DFT results

Compound & Space group & Case & observed & Functional & Remark & Result \\
\hline
C$_{3}$H$_{20}$Cl$_{2}$N$_{2}$O$_{5}$Pt & P-1 & at 1 GPa & C3H20Cl2N2O5Pt (P-1) at ambient pressure: volume 9.32 Å³/atom (150 K, diffraction) & r2SCAN+D3(BJ) & - & volume 8 Å³ per atom \\
AuCu$_{3}$InPd & P3m1 & - & - & PET-OMat-S (machine-learned potential) & without LO-TO splitting & top optical phonon 190 cm⁻¹ \\
HgSSeZn & Cm & - & - & SevenNet-l3i5 (machine-learned potential) & - & volume 25 Å³ per atom \\
GaHg$_{2}$NaS$_{4}$ & I-42m & - & - & DD-r2SCANH & - & theoretical band gap 1.9 eV \\